Simulation summary

Task: estimate the DFT-r2SCAN result for chalcopyrite silver indium sulfide.
Answer: reaction energy for loss of solid sulfur 0.69 eV per S atom and mass fraction released as S in the first step 4.5 %

Q: What does DFT-r2SCAN give for the tetragonal Ni2PdP(001) surface (I-4, tetragonal) (spin-paired calculation)?
A: The surface formation energy is 1.58 J m-2.

Task: estimate the DFT-HSE06 result for Ruddlesden–Popper Sr3V2O7.
Answer: formation energy -2.90 eV/atom

Q: What does the RPA on the volume (on PBEsol's orbitals) give for monoclinic sodium orthoantimonate (Na3SbO4) (P2/c, monoclinic)?
A: The equilibrium volume V_0 within the random phase approximation (RPA) is 12.23 Å³/atom.
In experiments on it, the volume is 12.21 Å³/atom (diffraction).

Task: estimate the DFT-HSE06 result for AgCd2AlTe4 (I-42m).
Answer: computed smallest direct gap 1.83 eV and bandgap calculated with spin–orbit coupling (SOC) 1.58 eV

Task: estimate the r2SCAN+rVV10 result for cubic cobalt (Co) (Fm-3m, cubic).
Answer: modulus of rigidity 111 GPa and elastic modulus 284 GPa
Experimentally, it has a Young's modulus of 199.7 GPa (β (fcc), 298 K). Experimentally, Co (P63/mmc) has a shear modulus of 80 GPa (298 K).

Q: What does HSE06, with r2SCAN's spin-orbit correction give for anti-Ruddlesden–Popper Ca4As2O (I4/mmm)?
A: The computed absorber band gap in the cell is 1.86 eV.

Q: What does DFT-r2SCAN give for the (01-15) surface of Mg2Cr3TiS8 (R-3m)?
A: The IP is 5.13 eV.

Q: What does DFT-r2SCAN give for rhombohedral Zr2Ni2Be15 (R-3m, rhombohedral)?
A: The total magnetic moment per atom is 0.00 μB/atom.

Q: What does DFT-r2SCAN give for trigonal Fe2Si3 (P-3m1, trigonal) (remark: not an altermagnet)?
A: The current spin polarization along the optimal direction is 0.00 %, the largest altermagnetic band splitting is 0.00 eV and the mean altermagnetic band splitting is 0.000 eV.

Q: What does r2SCAN+U give for rhombohedral ScVO3 (R-3, rhombohedral)?
A: The theoretical density is 4.37 g cm⁻³ and the energy above the convex hull of competing phases is 46 meV per atom.

Task: estimate the DFT-r2SCAN result for cubic Ru2MnAl (Fm-3m, cubic).
Answer: formation energy -0.49 eV/atom

Task: estimate the HSE06, with r2SCAN's spin-orbit correction result for triclinic Sb8Se9S3 (P-1, triclinic).
Answer: computed absorber band gap in the cell 1.42 eV

Task: estimate the r2SCAN+rVV10 result for rhombohedral ZnIn2SnO6 (R3, rhombohedral).
Answer: total magnetic moment per atom 0.00 μB/atom

Q: What does DFT-r2SCAN give for hexagonal V2PtC (P63/mmc, hexagonal)?
A: The mean atomic volume is 11.7 Å³/atom.

Task: estimate the DFT-r2SCAN result for Sc2NiSi (P21/m).
Answer: mean atomic volume 17.5 Å³/atom

Task: estimate the DFT-r2SCAN result for the monoclinic PtIn(40-1) surface (C2/m, monoclinic).
Answer: surface formation energy 1.15 J m-2

Task: estimate the DFT-r2SCAN result for hexagonal LuPdGa (P-62m, hexagonal).
Answer: formation energy -0.86 eV/atom

Task: estimate the HSEsol result for monoclinic Cu2CdSnTeSe3 (Cm, monoclinic).
Answer: formation energy -0.44 eV/atom

Task: estimate the DFT-r2SCAN result for tetragonal Zn2Fe2OTe3 (P-4m2, tetragonal).
Answer: theoretical density 5.81 g cm⁻³, energy above the convex hull of competing phases 330 meV per atom and cohesive energy (E_coh) 3.09 eV/atom

Q: What does DFT-r2SCAN give for the triclinic Ni6O7(104) surface (P-1, triclinic)?
A: The surface formation energy is 0.92 J m-2.

Q: What does DFT-r2SCAN give for the orthorhombic GdPdZn(100) surface (Pnma, orthorhombic)?
A: The electron work function is 2.83 eV.

Q: What does DFT-HSE06 give for monoclinic AgCoF5 (C2/c, monoclinic)?
A: The mean atomic volume is 14.4 Å³/atom.
Experimentally, AgCoF5 (C2/c) has a volume of 13.41 Å³/atom (293 K, diffraction).

Task: estimate the G0W0@HSE06 result for tetragonal ZnBeTe2 (I-42d, tetragonal).
Answer: lowest direct HSE06+G0W0 bandgap 3.40 eV and minimum direct gap minus fundamental gap (G0W0 on HSE06) 0.08 eV